{"compound": "Ni3TeO6", "space_group": "R3", "system": "biaxial ε_∥ = -1%, (0001) plane", "method": "SCAN", "maximum local spin moment [Bohr magnetons]": 1.676, "experimental value": "Ni3TeO6 (R3): ordered moment 1.93 μB (for Ni, taken as equal on the three Ni sites, at 1.5 K, by neutron diffraction, on a powder)"}
{"compound": "W7Co6B8", "space_group": "P6/m", "method": "GGA-PBE", "maximum local spin moment [Bohr magnetons]": 0.000}
{"compound": "CdNi2Br6", "system": "sheet", "method": "DFT-LDA", "maximum local spin moment [Bohr magnetons]": 1.311}
{"compound": "CrGaO3", "space_group": "R32", "system": "biaxial ε_∥ = +2.25%, (0001) plane", "method": "PBE+U", "maximum local spin moment [Bohr magnetons]": 2.723}
{"compound": "MnCl3", "system": "sheet", "method": "GGA-PBEsol", "maximum local spin moment [Bohr magnetons]": 3.667}
{"compound": "MnBi2Te4", "system": "sheet", "method": "r²SCAN", "maximum local spin moment [Bohr magnetons]": 4.283}
{"compound": "Cr2AlGaO6", "space_group": "R3", "method": "PW91", "remark": "not the ground state", "maximum local spin moment [Bohr magnetons]": 2.807}
{"compound": "clinopyroxene NaTiSi2O6", "method": "GGA-PBE", "maximum local spin moment [Bohr magnetons]": 0.837}
{"compound": "CoBr2", "system": "sheet", "method": "LAK", "maximum local spin moment [Bohr magnetons]": 2.632}
{"compound": "La2FeAlO6", "space_group": "Fm-3m", "system": "at 12 gigapascals", "method": "PBE+U", "maximum local spin moment [Bohr magnetons]": 4.306}
{"compound": "RbCaNi4As4", "space_group": "P4/mmm", "method": "GGA-PBE", "maximum local spin moment [Bohr magnetons]": 0.000}
{"compound": "LaVSi3", "space_group": "P63/mmc", "method": "GGA-PBE", "maximum local spin moment [Bohr magnetons]": 0.000}
{"compound": "TaNiGe", "space_group": "Pnma", "method": "GGA-PBE", "maximum local spin moment [Bohr magnetons]": 0.000}
{"compound": "Fe5Co4Pd", "space_group": "P4/mmm", "system": "biaxial ε_∥ = -1%, (001) plane", "method": "GGA-PBE", "maximum local spin moment [Bohr magnetons]": 2.876, "E(ε) − E(0) [meV atom⁻¹]": 1.146, "average in-plane stress (tensile positive) [GPa]": -1.633}
{"compound": "FeNiW2O8", "space_group": "C2/m", "method": "r²SCAN", "maximum local spin moment [Bohr magnetons]": 3.740}
{"compound": "TiHf2NbO8", "space_group": "Cmm2", "system": "[001]–[100] shear strain: +4.5%", "method": "DFT-LDA", "maximum local spin moment [Bohr magnetons]": 0.367, "E(ε) − E(0) [meV atom⁻¹]": 7.285, "shear stress [GPa]": 4.509}
{"compound": "ordered Sr0.5Ca1.5FeO3", "space_group": "Cm", "method": "r²SCAN", "maximum local spin moment [Bohr magnetons]": 3.540}
{"compound": "CaCo3Si6", "space_group": "Cmcm", "method": "GGA-PBE", "maximum local spin moment [Bohr magnetons]": 0.000}
{"compound": "FeNiTi2O6", "space_group": "R3", "system": "biaxial ε_∥ = +2%, (0001) plane", "method": "HSE", "maximum local spin moment [Bohr magnetons]": 3.690}
{"compound": "Co3Cr4O6F6", "space_group": "I-43m", "method": "r²SCAN", "maximum local spin moment [Bohr magnetons]": 3.020}
{"compound": "CrCl3", "system": "sheet", "method": "GGA-PBE", "maximum local spin moment [Bohr magnetons]": 2.870}
{"compound": "YMnNi2Pb2", "space_group": "Amm2", "method": "GGA-PBE", "maximum local spin moment [Bohr magnetons]": 3.450}
{"compound": "Rb3KCr2O5", "space_group": "C2/c", "method": "PBE+U", "maximum local spin moment [Bohr magnetons]": 2.800}
{"compound": "Sr2NiMoO6", "space_group": "Fm-3m", "system": "+2% biaxial strain in the (001) plane", "method": "GGA-PBEsol", "maximum local spin moment [Bohr magnetons]": 1.558, "E(ε) − E(0) [meV atom⁻¹]": 7.351, "average in-plane stress (tensile positive) [GPa]": 4.995, "experimental value": "unstrained Sr2NiMoO6 (I4/m): ordered moment 1.92 μB (for Ni, 2 K, neutron powder diffraction)"}